DFT results

crystal; space group; system; experimental value; theory; remark; result
ordered MoS0.25Se1.75; Pm, no. 6; -1.2% [100] uniaxial strain; -; PBE+D3(BJ); -; "harmonic mean of the directional hole effective masses 0.946 m_e; elastic strain energy 1.703 meV per atom; uniaxial stress σ (positive in tension) -2.219 GPa"
cubic SrTiO3; Pm-3m, no. 221; biaxial ε_∥ = -2%, (111) plane; unstrained SrTiO3 (cubic perovskite, Pm-3m): highest zone-centre phonon = 546 cm⁻¹ (earlier experimental reports); rigid-ion Morse (force field); without LO-TO splitting; ω_max(Γ) 747 cm-1
ordered In0.25Ga0.75N; Pm, no. 6; [010] axis strained by +2%, remaining dimensions unchanged; -; GGA-PBE; -; min. optical phonon freq. at Γ (imag. as negative) 105.1 cm-1
La4N2Te3; Pnnm, no. 58; -; -; SevenNet-l3i5 (machine-learned potential); -; bulk modulus B_0 47 GPa
H2ZrMoO6; R-3, no. 148; -; -; SevenNet-l3i5 (machine-learned potential); -; min. optical phonon freq. at Γ (imag. as negative) -1532 cm-1
RbTaF3; Pm-3m; on the lattice of RbVF3; -; r2SCAN meta-GGA; doubtful: a missing or small moment may come from starting with too little spin, or none; DOS near E_F (about ±0.4 eV) 0.852 states/eV per atom
CdSnBr4; C2/m, no. 12; keeping the CdSnCl4 lattice; -; HSE06@PBE; -; computed lowest direct band-gap energy E_dir 3.286 eV
Li2CaSiO4; I-42m, no. 121; at 10 GPa; -; GGA-PBEsol; -; harmonic mean of the directional hole effective masses 1.723 m_e
ordered Mg0.25Cd0.5Zn0.25O; Cm, no. 8; -0.75% [100] uniaxial strain; -; MACE-MPA-0 (machine-learned potential); -; mean atomic volume 14.5 Å^3/atom
CsMgF3; Pm-3m, no. 221; +1.5% [111] uniaxial strain; -; PBE+D3(BJ); -; "harmonic mean of the directional hole effective masses 1.351 m_e; elastic strain energy 0.982 meV per atom; uniaxial stress σ (positive in tension) 1.780 GPa"
AuNi2; Immm; -; -; EAM (force field); -; min. optical phonon freq. at Γ (imag. as negative) 117.2 cm-1
ordered Ta0.5Nb0.5N; Cm, no. 8; -; -; PET-OMat-S (machine-learned potential); -; enthalpy of formation -1.12 eV per atom